Simulation summary

crystal	symmetry	system	theory	result	experiment
Ge3HfO8	Immm	+0.75% uniaxial strain along [010]	HSE06@PBE	computed energy band gap 3.3 eV	-
Na₂Ni₃P₂Cl₂	C2/c, #15	-	DFT-PBEsol	average volume per atom 17 A^3/atom	-
CrGa₄	C2/m, #12	(001) biaxial strain, ε∥ = +2%, ε⊥ = 0	DFT-PBE	magnetic moment 0.0 Bohr magnetons per atom	-
NaLiV₂O₆	C2/c, #15	under biaxial strain of +1% in the (001) plane	PET-OMat-S (machine-learned potential)	average volume per atom 15 A^3/atom	unstrained NaLiV2O6 (C2/c): volume = 13.27 Å³/atom (diffraction)